AlCd2AgSe4 in Cm, no. 8 | PET-OMat-S (machine-learned potential) | lowest optical phonon at the zone centre (negative if imaginary) 26.62 cm⁻¹
4H-Ag in P63/mmc, -1% uniaxial strain along [11-20] | OFR2 | volume 16.7 Å³ per atom [experiment: unstrained Ag (P63/mmc): volume 18.04 Å³/atom (diffraction)]